Calculated properties

With DFT (r2SCAN), we obtain for an As-for-S substitution in zinc blende BeS (doped with 6.25% arsenic) an a of 4.887 Å, an average nearest-neighbor distance at the 4-coordinate dopant site of 2.201 Å and a relative variation of the volume per atom of 1.143 %.
With DFT (PBE), we obtain for Ni3Ga [Pm-3m] an a of 3.585 Å, a density of 8.860 g/cm³, an average nearest-neighbour interatomic distance of 2.535 Å and a shortest interatomic distance d$_{min}$ of 2.535 Å. When Ni3Ga (Pm-3m) is measured, a = 3.576 Å (Cu3Au type).
With DFT (PBEsol), we obtain for orthorhombic ordered Cd$_{0.2}$Hg$_{0.4}$Zn$_{0.4}$Te [Imm2, orthorhombic] an a of 4.470 Å, a lattice constant b of 4.473 Å and a c lattice constant of 31.70 Å.
With DFT (PBEsol), we obtain for elpasolite Rb$_{2}$NaScF$_{6}$ an a of 8.587 Å, a density of 3.702 g/cm³, an average nearest-neighbour interatomic distance of 2.244 Å and a mean Rb–neighbor distance (12 nearest neighbors) of 3.039 Å. As measured, it has a = 8.61 Å (powder X-ray diffraction).
Calculations on orthorhombic ordered W$_{0.5}$Mo$_{0.5}$O$_{3}$ [Amm2, orthorhombic] with rev-vdW-DF2 yield an a of 3.764 Å, a lattice constant b of 3.778 Å, a c lattice constant of 14.32 Å, a density of 6.128 g/cm³, an average nearest-neighbour interatomic distance of 1.812 Å and a mean interlayer distance of 7.162 Å.
Calculations on a Na-for-K substitution in tetragonal ordered K$_{0.5}$Rb$_{0.5}$H [P4/mmm, tetragonal] (substituted fraction x = 1/8) with DFT (r2SCAN) yield an a of 4.104 Å, a c lattice constant of 5.805 Å, an average nearest-neighbor distance at the 6-coordinate dopant site of 2.742 Å and a relative variation of the volume per atom of -2.040 %.
With DFT (r2SCAN), we obtain for a Sb-for-Si substitution (4-fold site) in orthorhombic HfSi$_{2}$N$_{4}$ [Imma, orthorhombic] (doped with 25% antimony) an a of 5.724 Å, a lattice constant b of 6.165 Å, a c lattice constant of 8.985 Å, an average nearest-neighbor distance at the 4-coordinate dopant site of 2.120 Å and a relative variation of the volume per atom of 13.47 %.
With DFT (PBEsol), we obtain for tetragonal Ti$_{2}$TaAl$_{5}$ [P4/mmm, tetragonal] an a of 3.908 Å and a c lattice constant of 8.254 Å.
Calculations on epsilon-TaN [P$\bar{6}$2m, hexagonal] with DFT (PBEsol) yield an a of 5.184 Å and a c lattice constant of 2.898 Å. Experiment gives it a = 5.191, c = 2.906 Å (ε, hexagonal).
Calculations on antifluorite K$_{2}$O with DFT (r2SCAN) yield an a of 6.364 Å, a density of 2.428 g/cm³, an average nearest-neighbour interatomic distance of 2.756 Å and a shortest interatomic distance d$_{min}$ of 2.756 Å. Measurements on it find a = 6.436 Å (anti-fluorite, 298 K) and a density of 2.32 g/cm³ (CaF2 type).
With DFT (PBEsol), we obtain for rhombohedral Al$_{2}$CO [R3m, rhombohedral] an a of 3.232 Å, a c lattice constant of 15.11 Å, a density of 2.988 g/cm³, an average nearest-neighbour interatomic distance of 1.915 Å and a mean O–neighbor distance (4 nearest neighbors) of 1.997 Å. In the lab, Al2CO (wurtzite type, P63mc) shows a density of 3.09 g/cm³ (X-ray density, x-ray diffraction).
With DFT (r2SCAN), we obtain for tetragonal SrAl$_{4}$ [I4/mmm, tetragonal] an a of 4.451 Å and a c lattice constant of 11.20 Å. Experiment gives it a = 4.46 Å (BaAl4 type (D1_3), X-ray diffraction).
Calculations on P substituting for Si (next to 2 Ge and 2 Si) in GeSi5 [Imm2] (1 in 25) with DFT (PBE) yield an a of 3.887 Å, a lattice constant b of 11.71 Å, a c lattice constant of 5.468 Å, an average nearest-neighbor distance at the 4-coordinate dopant site of 2.384 Å and a relative variation of the volume per atom of -0.787 %.
With DFT (PBEsol), we obtain for a Cd-for-Ga substitution in rhombohedral YSc$_{2}$Ga$_{2}$N$_{5}$ [R$\bar{3}$m, rhombohedral] (substituted fraction x = 1/6) an a of 3.215 Å, a c lattice constant of 37.85 Å, an average nearest-neighbor distance at the 6-coordinate dopant site of 2.326 Å and a relative variation of the volume per atom of 2.221 %.
With DFT-LDA, we obtain for a (100)-oriented film of RbGaF$_{4}$ (with a thickness of about 7 Å, orientation given in the ordered crystal's own axes) an a of 3.440 Å and a lattice constant b of 7.452 Å.
With DFT (PBE), we obtain for Cd substituting for In (next to 2 Ag and 4 Ni) in Ni5AgIn6 [Pmmm] (16.7% Cd) an a of 4.421 Å, a lattice constant b of 5.481 Å, a c lattice constant of 9.187 Å, an average nearest-neighbor distance at the 6-coordinate dopant site of 2.734 Å and a relative variation of the volume per atom of 0.028 %.